Within DFT (r2SCAN), K2AgMnBr6 (C2/m) (spins antiparallel between neighbouring (001) planes) is found to have a volume of 29.9 Å3/atom. Within EAM (force field), CoNi3Cu2 (P3m1) is found to have a bulk modulus B_0 of 151 GPa. VCu3 (P63/mmc) was studied in OFR2 (remark: doubtful: it includes the strain energy of another functional's geometry), where its formation energy equals 0.16 eV atom⁻¹. Within EAM (force field), FeCo2Pt5Ni2 (P2/m) is found to have a volume of 12.8 Å3/atom. Fe6Sc2N (P4/mmm) (lattice fixed to that of Fe6Ga2N) was studied in DFT-LDA, where its net spin moment equals 0.83 μB/atom. Within hybrid DFT (HSE06), Sc2MnNi (P4/mmm) is found to have a net spin moment of 1.15 μB/atom. SrLa2Te2F4 (I4/mmm) (uniaxial strain ε = +2% along [001]) was studied in PET-OMat-S (machine-learned potential), where its strain energy equals 1.973 meV/atom and its uniaxial normal stress (compression negative) equals 1.454 GPa. Within r²SCAN+D3(BJ), C5H10N2O5 (C2/c) (at 1 GPa) is found to have a volume of 8.1 Å3/atom. Experimentally, C5H10N2O5 (C2/c) at ambient pressure has a volume of 8.90 Å³/atom (150 K, diffraction). Ti4Se3S (C2) was studied in Hartree-Fock, where its volume equals 23.0 Å3/atom. Within PET-OMat-S (machine-learned potential), YReNi4 (F-43m) is found to have a longitudinal sound speed in the polycrystalline material of 4.425 km/s, a transverse acoustic velocity v_T in polycrystalline form of 1.844 km/s and an elastic-constant Debye temperature T_D of 259.6 K. Within hybrid DFT (HSE06), UCd2O5 (C2/c) (+3% isotropic strain within the (001) plane) is found to have a calculated energy gap of 3.83 eV. Zr3TiIn2C2 (P3m1) was studied in RPA@r²SCAN, where its formation energy equals -0.77 eV atom⁻¹.